Compound	Symmetry	Theory	Volume per atom [Å³/atom]	lab value
PdPt3Se4S4	No. 2	GGA-PBEsol	21	-
NiSi	Pmmn	r2SCAN meta-GGA	11	NiSi (Pnma): volume = 12.10 Å³/atom (diffraction)
L12 PdPt3	-	MACE-MPA-0 (machine-learned potential)	16	-
NaTlGa2Te4	No. 97	GGA-PBEsol	28	-
LiCuCl2	No. 156	PET-OMAD-S (machine-learned potential)	19	-
CuPt-ordered In0.5Al0.5P	No. 160	GGA-PBEsol	23	-
LaYRu6B4	No. 191	MACE-MPA-0 (machine-learned potential)	14	-
Ga2AlAsN2	No. 6	PET-OMat-S (machine-learned potential)	16	-
SrCdAlSi2	No. 156	GGA-PBE	24	-
HfMoN2	No. 187	PET-OMat-S (machine-learned potential)	13	-
RbAsO3	Pm-3m	MACE-MPA-0 (machine-learned potential)	12	-
selenium monosulfide	No. 123	rev-vdW-DF2	20	-